First-principles data

BAl2NP2 (space group No. 156) by DFT-PBE => density 2.706 g/cm³, mean distance to the nearest neighbour 1.959 Å, lattice constant a 3.395 Å, lattice constant c 8.650 Å, mean distance from the B site to its first shell of neighbours 1.577 Å
MgCd2CuO4 (space group No. 156) by MACE-MPA-0 (machine-learned potential) => elastic constant C44 13.35 GPa
HfW2TiO8 (space group No. 65), -0.5% uniaxial strain along [001] by r²SCAN+rVV10 => density of states within about 0.4 eV of the Fermi level 0.377 states/eV per atom
Sr2Hg2CTe (space group No. 174) by MACE-MPA-0 (machine-learned potential) => formation energy -0.08 eV per atom
hexagonal Y2O2S (space group No. 164) by HSE06@PBE => theoretical smallest direct gap 4.387 eV
cubic perovskite KMnF3 by DFT-PBEsol => lattice constant a 4.164 Å, density 3.474 g/cm³, mean distance to the nearest neighbour 2.254 Å [experimental value: a = 4.182 Å (cubic perovskite, X-ray diffraction), density 3.395 g/cm³ (perovskite, pycnometry)]
CoAlNi (space group No. 156) by DFT (LDA) => density of states within about 0.2 eV of the Fermi level 1.153 states/eV per atom, mean Fermi velocity 2.094 10⁵ m/s, spin polarisation near the Fermi level -27.37 %, largest spin moment on one atom 0.792 μB
In3GaTe2Se2 (space group No. 156), +1.5% biaxial strain in the (0001) plane by PBE+D3(BJ) => energy relative to the unstrained cell 2.505 meV/atom, mean in-plane stress, positive in tension 0.935 GPa
MgSnN2 (space group P3m1) by SevenNet-l3i5 (machine-learned potential) => elastic constant C44 46.13 GPa, Poisson's ratio (Hill average) 0.290, longitudinal speed of sound in a polycrystal 5.978 km/s, transverse speed of sound in a polycrystal 3.253 km/s, elastic Debye temperature 443.0 K
MgZn2O3 (space group No. 36), +1.5% shear strain between [010] and [100] by RPBE => hole mass (harmonic mean over directions) 0.834 m_e, energy relative to the unstrained cell 0.453 meV/atom, shear stress 0.545 GPa
VSnSe4 (space group No. 10), -4.5% uniaxial strain along [010] by rVV10 => longest distance from V to its first shell of neighbours 2.537 Å, mean transverse strain 1.505 %
NiTiO3 (space group No. 161) by mBJ => net magnetic moment 0.00 μB per atom [experimental value: NiTiO3 (R-3): saturation moment per atom 0.446 μB (in a saturating field, 1.5 K, pulsed-field magnetisation)]
KAlSTe (space group No. 25), at 4.5 GPa by PBE+D4 => density of states within about 0.2 eV of the Fermi level 0.055 states/eV per atom
RhPt (space group No. 166) by DFT-r2SCAN => volume 14.5 Å³ per atom
PbGeC2 (space group No. 115), +2% uniaxial strain along [110], other dimensions held by HSE06@PBE => theoretical smallest direct gap 0.948 eV
Co2FeAl (space group No. 65), Cmmm order with 67% unlike pairs by PET-OMat-S (machine-learned potential) => shear modulus (Hill average) 98.92 GPa, Young's modulus (Hill average) 251.6 GPa, highest zone-centre vibration of the computed cell 375.7 cm⁻¹, energy relative to the Cmmm order with 50% unlike pairs -12.72 meV/atom
Ta2Nb2CuAgAl10 (space group No. 139), +2% biaxial strain in the (001) plane by DFT-PBE => strain normal to the (001) plane -1.399 %
cubic spinel Ge3N4 by DFT-PBE => bulk modulus 212 GPa [experimental value: bulk modulus 322 GPa (laser ultrasonics)]
Cs4CuVF8 (space group I4/mcm) by DFT-r2SCAN => net magnetic moment 0.27 μB per atom
CoNiGeSi (space group No. 6) by PET-OMat-S (machine-learned potential) => volume 12.7 Å³ per atom
In2AlP3 (space group P3m1) by DFT (LDA) => elastic Debye temperature 350.9 K
Mg3CdZn4O8 (space group Pm), +3% shear strain between [001] and [010] by DFT-PBE => mean electron effective mass 0.22 electron masses
NbSnS2Se2 (space group No. 8) by PBE+D3(BJ) => volume 23.3 Å³ per atom
GdN (space group Fm-3m), at 8 GPa by DFT-r2SCAN => volume 14.7 Å³ per atom [experimental value: GdN (Fm-3m) at ambient pressure: volume 15.62 Å³/atom (diffraction)]